Calculated properties

D019 Ti3Ga (space group P63/mmc), +1.5% biaxial strain in the (0001) plane
functional: r2SCANh
calculated E_g: 0.0 eV

Fe2PtNi (space group Pmm2), -1.5% biaxial strain in the (010) plane, other dimensions held
functional: LDA
calculated E_g: 0.0 eV

HfZrTiN3 (space group P3m1), +0.8% biaxial strain in the (0001) plane
functional: WC
calculated E_g: 0.0 eV

Mg2HfSnO6 (space group #87)
functional: HSE06@PBE
calculated E_g: 3.8 eV

ZnTe (space group P6422)
functional: PBEsol
calculated E_g: 0.5 eV
experiment: ZnTe (F-43m): band gap 2.2 eV (approximate)

NbWO4 (space group Cmmm), +3% biaxial strain in the (001) plane, other dimensions held
functional: PW91
calculated E_g: 0.0 eV

Sn2GeSiO8 (space group #65)
functional: HSE06
calculated E_g: 2.9 eV

GeSi7 (space group #160)
functional: GFN1-xTB (tight binding)
calculated E_g: 0.3 eV

Pd2CuSn (space group #156), at 8 GPa
functional: r²SCAN
calculated E_g: 0.0 eV

delafossite CuRhO2
functional: SCAN
calculated E_g: 1.1 eV
experiment: optical gap 1.9 eV (roughly, at an unstated temperature, by diffuse reflectance, on a powder)

HgZrCO (space group #156)
functional: HSE06@PBE
calculated E_g: 1.0 eV

wolframite-type iron tungstate, +1.6% uniaxial strain along [001], other dimensions held
functional: PBE
calculated E_g: 0.0 eV